ordered Ta0.5Nb0.5Ru in #123; PBE; average volume per atom: 16.1 Å3/atom
TaMoSe4 in #187, (0001) in-plane biaxial strain of -2.25%; PBE+D3(BJ); average volume per atom: 19.8 Å3/atom
HfV4N5 in #87; PBEsol; average volume per atom: 9.2 Å3/atom
SnC in #156; LDA; average volume per atom: 15.6 Å3/atom
NbW6 in #69, ε_[001] = -0.5%, uniaxial; GFN1-xTB (tight binding); average volume per atom: 16.9 Å3/atom
Sc2Se3 in #62, (100) in-plane biaxial strain of +1%; r2SCAN; average volume per atom: 21.6 Å3/atom
TaNb2ZrN4 in R3m; revPBE; average volume per atom: 11.3 Å3/atom
B2 VRu in #221; vdW-DF-cx; average volume per atom: 13.3 Å3/atom; vs lab value: volume 13.37 Å³/atom (diffraction)
A15 Ti3Pt; PBE; average volume per atom: 16.0 Å3/atom; vs lab value: volume 15.91 Å³/atom (diffraction)
PbSnS2 in R-3m; PBEsol; average volume per atom: 25.6 Å3/atom
In3NAs2 in #44; r2SCAN; average volume per atom: 23.5 Å3/atom
ordered Ta0.25Nb0.75 in #225, (001) in-plane biaxial strain of -2%; PBEsol; average volume per atom: 17.2 Å3/atom
V2HfSi in Fm-3m, +3% uniaxial strain along [001]; PBEsol (remark: doubtful); average volume per atom: 14.4 Å3/atom
HfWSi4 in #38; PBEsol; average volume per atom: 14.9 Å3/atom
WMoS3Se in P3m1; GFN1-xTB (tight binding); average volume per atom: 17.7 Å3/atom
ordered Cd0.25Zn0.75O in #215; MACE-MPA-0 (machine-learned potential); average volume per atom: 13.4 Å3/atom
ordered Cd0.5Zn0.5Se0.5Te0.5 in #25; PBE; average volume per atom: 29.6 Å3/atom
alpha-Cr2O3, (10-10) in-plane biaxial strain of -2%; rigid-ion Morse (force field); average volume per atom: 9.6 Å3/atom; vs lab value: unstrained Cr2O3 (R-3c): volume 9.62 Å³/atom (diffraction)
C5Si in P3m1, +1.5% biaxial strain in the (0001) plane; r2SCAN; average volume per atom: 7.4 Å3/atom
Ru5Mo3 in R32; AM05; average volume per atom: 14.4 Å3/atom
ordered In0.5Al0.5N in #156; PET-OMAD-S (machine-learned potential); average volume per atom: 12.9 Å3/atom
Sc2AlAs3 in #187; PBE; average volume per atom: 20.4 Å3/atom
AgCu2Sn in #216; PBEsol; average volume per atom: 15.5 Å3/atom
perovskite MgCNi3, external pressure of 6 GPa; PBE; average volume per atom: 10.8 Å3/atom
O3-NaCoO2 in R-3m; PBEsol; average volume per atom: 9.3 Å3/atom
Ru5Rh in P-3m1; r2SCAN+rVV10; average volume per atom: 13.5 Å3/atom
Al2InN3 in P-3m1, +2% biaxial strain in the (0001) plane; PBE; average volume per atom: 10.3 Å3/atom
Pb2SnHfS6 in #38; PBEsol; average volume per atom: 25.0 Å3/atom
ordered SnS1.75Se0.25 in #6; PBE+D3(BJ); average volume per atom: 22.9 Å3/atom
ordered Hg0.2Zn0.8Se0.8Te0.2 in #44; PET-OMAD-S (machine-learned potential); average volume per atom: 24.7 Å3/atom
ordered In0.5GaAl0.5O3 in #146, ordering with R3 symmetry, 54% of pairs unlike; PBE; average volume per atom: 10.4 Å3/atom
LuTe in F-43m; PBEsol; average volume per atom: 36.3 Å3/atom; vs lab value: LuTe (Fm-3m): volume 26.48 Å³/atom (diffraction)